Simulation summary

hybrid DFT (HSE06) run on Ba4Rh2AuZn [P-6m2], (11-20) surface, 11.3 Å film finished: calculated VBM–CBM gap = 0.00 eV
hybrid DFT (HSE06) run on PdLaMgSi2 [I-4m2], (100)-oriented surface, 12.5 Å slab finished: calculated VBM–CBM gap = 0.00 eV
DFT (r2SCAN) run on Ga2InScN4 [C2/m], (010)-oriented surface, 4.7 Å slab finished: calculated VBM–CBM gap = 0.00 eV
hybrid DFT (HSE06) run on Sn4Ni2Pd [R-3m], (0001)-oriented surface, 8.9 Å slab finished: calculated VBM–CBM gap = 0.00 eV
hybrid DFT (HSE06) run on Hf3MgN [Cmcm] finished: calculated VBM–CBM gap = 0.00 eV
hybrid DFT (HSE06) run on wolframite-type MoMgO4 [P2/c] finished: calculated VBM–CBM gap = 4.09 eV; vs expt.: MoMgO4 (C2/m): band gap = 4.97 eV (single crystal, optical absorption edge)
HSE12s run on NbTa4Ti2 [P-1], (010)-oriented surface, 6.1 Å slab finished: calculated VBM–CBM gap = 0.00 eV
HISS run on SnZr2 [Pnma] finished: calculated VBM–CBM gap = 0.00 eV
hybrid DFT (HSE06) run on Y3N2 [R-3m], (11-20)-oriented surface, 3.5 Å slab finished: calculated VBM–CBM gap = 0.00 eV
DFT (r2SCAN) run on CdGeO3 [C2/c], (001) surface, 10.5 Å film finished: calculated VBM–CBM gap = 1.92 eV
DFT (PBEsol) run on In3Sc2Sr [P4/mmm], (101)-oriented surface, 10.4 Å slab finished: calculated VBM–CBM gap = 0.00 eV
optPBE-vdW run on GaCeO3 [Pnma], (001)-oriented surface, 8.1 Å slab finished: calculated VBM–CBM gap = 0.00 eV